Simulation summary

| Compound | Space group | Functional | Result | experimental value |
|---|---|---|---|---|
| cubic CuMnFe4O8 | F-43m | r2SCAN+U | plasma frequency 0.33 eV; √⟨v_F²⟩ 0.94 ×10⁵ m/s; figure of merit ρ0λ 502 ×10⁻¹⁶ Ω m²; current spin polarization 73 % | - |
| Y8PtAu2 | C2/m | r2SCAN | plasma frequency 1.55 eV; √⟨v_F²⟩ 2.01 ×10⁵ m/s; figure of merit ρ0λ 43.4 ×10⁻¹⁶ Ω m²; minimum plasma frequency 1.38 eV; maximum plasma frequency 1.65 eV; ρλ along the most favorable axis 37.5 ×10⁻¹⁶ Ω m² | - |
| orthorhombic Y4C2Bi | Cmcm | r2SCAN | plasma frequency 1.39 eV; √⟨v_F²⟩ 2.94 ×10⁵ m/s; figure of merit ρ0λ 91.6 ×10⁻¹⁶ Ω m²; minimum plasma frequency 0.60 eV; maximum plasma frequency 2.25 eV; ρλ along the most favorable axis 40.5 ×10⁻¹⁶ Ω m² | - |
| SrLaAl | Cmcm | r2SCAN | plasma frequency 1.47 eV; √⟨v_F²⟩ 2.05 ×10⁵ m/s; figure of merit ρ0λ 52.6 ×10⁻¹⁶ Ω m²; minimum plasma frequency 1.35 eV; maximum plasma frequency 1.66 eV; ρλ along the most favorable axis 41.5 ×10⁻¹⁶ Ω m² | - |
| BaSrInGa | F-43m | r2SCAN | plasma frequency 0.70 eV; √⟨v_F²⟩ 3.84 ×10⁵ m/s; figure of merit ρ0λ 431 ×10⁻¹⁶ Ω m²; current spin polarization 95 % | - |
| monoclinic Ca8AuZn2 | C2/m | r2SCAN | plasma frequency 1.93 eV; √⟨v_F²⟩ 2.39 ×10⁵ m/s; figure of merit ρ0λ 34.3 ×10⁻¹⁶ Ω m²; minimum plasma frequency 1.70 eV; maximum plasma frequency 2.13 eV; ρλ along the most favorable axis 29.4 ×10⁻¹⁶ Ω m² | - |
| trigonal Y3C2 | P-3m1 | r2SCAN+rVV10 | plasma frequency 0.65 eV; √⟨v_F²⟩ 1.59 ×10⁵ m/s; figure of merit ρ0λ 202 ×10⁻¹⁶ Ω m²; minimum plasma frequency 0.51 eV; maximum plasma frequency 0.70 eV; ρλ along the most favorable axis 174 ×10⁻¹⁶ Ω m² | - |
| Ti2CoAl | I4/mmm | r2SCAN | plasma frequency 2.29 eV; √⟨v_F²⟩ 2.11 ×10⁵ m/s; figure of merit ρ0λ 21.8 ×10⁻¹⁶ Ω m²; minimum plasma frequency 1.87 eV; maximum plasma frequency 2.47 eV; ρλ along the most favorable axis 18.8 ×10⁻¹⁶ Ω m² | - |
| tetragonal LiSr8 | I4/mmm | r2SCAN | plasma frequency 1.64 eV; √⟨v_F²⟩ 2.62 ×10⁵ m/s; figure of merit ρ0λ 54.0 ×10⁻¹⁶ Ω m²; minimum plasma frequency 1.45 eV; maximum plasma frequency 1.72 eV; ρλ along the most favorable axis 50.1 ×10⁻¹⁶ Ω m² | - |
| monoclinic Ba4IrPd | C2/c | r2SCAN+rVV10 | plasma frequency 1.45 eV; √⟨v_F²⟩ 2.54 ×10⁵ m/s; figure of merit ρ0λ 66.5 ×10⁻¹⁶ Ω m²; minimum plasma frequency 1.16 eV; maximum plasma frequency 1.69 eV; ρλ along the most favorable axis 51.8 ×10⁻¹⁶ Ω m² | - |
| tetragonal Ba2Ti2Fe2As4O | I4/mmm | r2SCAN | plasma frequency 1.96 eV; √⟨v_F²⟩ 3.88 ×10⁵ m/s; figure of merit ρ0λ 51.9 ×10⁻¹⁶ Ω m²; minimum plasma frequency 0.88 eV; maximum plasma frequency 2.32 eV; ρλ along the most favorable axis 37.1 ×10⁻¹⁶ Ω m² | plasma energy 2.68 eV (roughly, in the basal plane, at 300 K, from two-Drude fits to optical conductivity, on a single crystal) |
| monoclinic Y2NiP | P21/m | r2SCAN | plasma frequency 0.92 eV; √⟨v_F²⟩ 1.81 ×10⁵ m/s; figure of merit ρ0λ 124 ×10⁻¹⁶ Ω m²; minimum plasma frequency 0.61 eV; maximum plasma frequency 1.33 eV; ρλ along the most favorable axis 69.8 ×10⁻¹⁶ Ω m² | - |
| V6Ru5Pt | Immm | r2SCAN | plasma frequency 4.35 eV; √⟨v_F²⟩ 3.19 ×10⁵ m/s; figure of merit ρ0λ 9.49 ×10⁻¹⁶ Ω m²; minimum plasma frequency 4.30 eV; maximum plasma frequency 4.39 eV; ρλ along the most favorable axis 8.91 ×10⁻¹⁶ Ω m² | - |
| LaTaN3 | C2/m | r2SCAN | plasma frequency 2.84 eV; √⟨v_F²⟩ 4.87 ×10⁵ m/s; figure of merit ρ0λ 32.0 ×10⁻¹⁶ Ω m²; minimum plasma frequency 0.89 eV; maximum plasma frequency 3.81 eV; ρλ along the most favorable axis 19.1 ×10⁻¹⁶ Ω m² | - |
| cubic CuCr4RhSe8 | F-43m | r2SCAN | plasma frequency 2.13 eV; √⟨v_F²⟩ 3.43 ×10⁵ m/s; figure of merit ρ0λ 40.2 ×10⁻¹⁶ Ω m²; current spin polarization -65 % | - |
| Zr5TiNi6 | C2/m | r2SCAN | plasma frequency 2.73 eV; √⟨v_F²⟩ 2.47 ×10⁵ m/s; figure of merit ρ0λ 18.2 ×10⁻¹⁶ Ω m²; minimum plasma frequency 2.19 eV; maximum plasma frequency 3.00 eV; ρλ along the most favorable axis 15.2 ×10⁻¹⁶ Ω m² | - |
| rhombohedral Sr4S3 | R-3m | r2SCAN+rVV10 | plasma frequency 1.33 eV; √⟨v_F²⟩ 3.35 ×10⁵ m/s; figure of merit ρ0λ 102 ×10⁻¹⁶ Ω m²; minimum plasma frequency 0.70 eV; maximum plasma frequency 1.55 eV; ρλ along the most favorable axis 79.0 ×10⁻¹⁶ Ω m² | - |
| monoclinic Ba3SiO | C2/m | r2SCAN+rVV10 | plasma frequency 0.65 eV; √⟨v_F²⟩ 1.73 ×10⁵ m/s; figure of merit ρ0λ 211 ×10⁻¹⁶ Ω m²; minimum plasma frequency 0.49 eV; maximum plasma frequency 0.78 eV; ρλ along the most favorable axis 153 ×10⁻¹⁶ Ω m² | - |
| tetragonal SrLaBi | P4/nmm | r2SCAN+rVV10 | plasma frequency 2.31 eV; √⟨v_F²⟩ 3.70 ×10⁵ m/s; current spin polarization -79 % | - |
| orthorhombic Ba6Pd2Ge | Fmmm | r2SCAN+rVV10 | plasma frequency 0.99 eV; √⟨v_F²⟩ 2.24 ×10⁵ m/s; figure of merit ρ0λ 119 ×10⁻¹⁶ Ω m²; minimum plasma frequency 0.76 eV; maximum plasma frequency 1.16 eV; ρλ along the most favorable axis 89.1 ×10⁻¹⁶ Ω m² | - |
| orthorhombic Y4Ga3Sn | Imm2 | r2SCAN | plasma frequency 2.23 eV; figure of merit ρ0λ 34.5 ×10⁻¹⁶ Ω m²; minimum plasma frequency 1.42 eV; ρλ along the most favorable axis 21.3 ×10⁻¹⁶ Ω m² | - |
| Ca4SnP | P4/mmm | r2SCAN | plasma frequency 1.25 eV; √⟨v_F²⟩ 3.08 ×10⁵ m/s; figure of merit ρ0λ 102 ×10⁻¹⁶ Ω m²; minimum plasma frequency 1.24 eV; maximum plasma frequency 1.27 eV; ρλ along the most favorable axis 96.7 ×10⁻¹⁶ Ω m² | - |
| cubic Ba3SrS | Pm-3m | r2SCAN+rVV10 | plasma frequency 1.78 eV; √⟨v_F²⟩ 2.33 ×10⁵ m/s; figure of merit ρ0λ 38.7 ×10⁻¹⁶ Ω m² | - |
| triclinic Y3InO | P-1 | r2SCAN+rVV10 | plasma frequency 1.02 eV; √⟨v_F²⟩ 1.82 ×10⁵ m/s; figure of merit ρ0λ 91.3 ×10⁻¹⁶ Ω m²; minimum plasma frequency 0.91 eV; maximum plasma frequency 1.15 eV; ρλ along the most favorable axis 73.7 ×10⁻¹⁶ Ω m² | - |
| tetragonal La5GaGe2 | I4/mcm | r2SCAN | plasma frequency 1.34 eV; √⟨v_F²⟩ 1.71 ×10⁵ m/s; figure of merit ρ0λ 51.8 ×10⁻¹⁶ Ω m²; minimum plasma frequency 1.23 eV; maximum plasma frequency 1.39 eV; ρλ along the most favorable axis 47.0 ×10⁻¹⁶ Ω m² | - |
| tetragonal BaY2O2 | I4/mmm | r2SCAN+rVV10 | plasma frequency 0.93 eV; √⟨v_F²⟩ 1.73 ×10⁵ m/s; figure of merit ρ0λ 108 ×10⁻¹⁶ Ω m²; minimum plasma frequency 0.32 eV; maximum plasma frequency 1.12 eV; ρλ along the most favorable axis 76.2 ×10⁻¹⁶ Ω m² | - |
| tetragonal Zr4PtGa | P4/mcc | r2SCAN | plasma frequency 2.54 eV; √⟨v_F²⟩ 2.43 ×10⁵ m/s; figure of merit ρ0λ 20.1 ×10⁻¹⁶ Ω m²; minimum plasma frequency 2.17 eV; maximum plasma frequency 3.16 eV; ρλ along the most favorable axis 13.7 ×10⁻¹⁶ Ω m² | - |
| monoclinic La3CoGa2 | C2/c | r2SCAN | plasma frequency 2.46 eV; √⟨v_F²⟩ 2.76 ×10⁵ m/s; figure of merit ρ0λ 24.1 ×10⁻¹⁶ Ω m²; minimum plasma frequency 2.39 eV; maximum plasma frequency 2.59 eV; ρλ along the most favorable axis 21.5 ×10⁻¹⁶ Ω m² | - |
| monoclinic La3NiPd | C2/m | r2SCAN | plasma frequency 1.84 eV; √⟨v_F²⟩ 2.24 ×10⁵ m/s; figure of merit ρ0λ 35.5 ×10⁻¹⁶ Ω m²; minimum plasma frequency 1.56 eV; maximum plasma frequency 2.11 eV; ρλ along the most favorable axis 27.6 ×10⁻¹⁶ Ω m² | - |
| orthorhombic BiW4O12 | Fmmm | r2SCAN+U | plasma frequency 2.88 eV; √⟨v_F²⟩ 6.18 ×10⁵ m/s; figure of merit ρ0λ 39.2 ×10⁻¹⁶ Ω m²; minimum plasma frequency 2.23 eV; maximum plasma frequency 3.85 eV; ρλ along the most favorable axis 23.3 ×10⁻¹⁶ Ω m² | - |
| NdMnSi | P4/nmm | r2SCAN | plasma frequency 0.52 eV; √⟨v_F²⟩ 1.34 ×10⁵ m/s; figure of merit ρ0λ 269 ×10⁻¹⁶ Ω m²; minimum plasma frequency 0.51 eV; maximum plasma frequency 0.53 eV; ρλ along the most favorable axis 269 ×10⁻¹⁶ Ω m² | - |
| Sr2RhN | P4/mmm | r2SCAN+rVV10 | plasma frequency 3.35 eV; √⟨v_F²⟩ 5.11 ×10⁵ m/s; figure of merit ρ0λ 24.2 ×10⁻¹⁶ Ω m²; minimum plasma frequency 1.69 eV; maximum plasma frequency 5.29 eV; ρλ along the most favorable axis 10.5 ×10⁻¹⁶ Ω m² | - |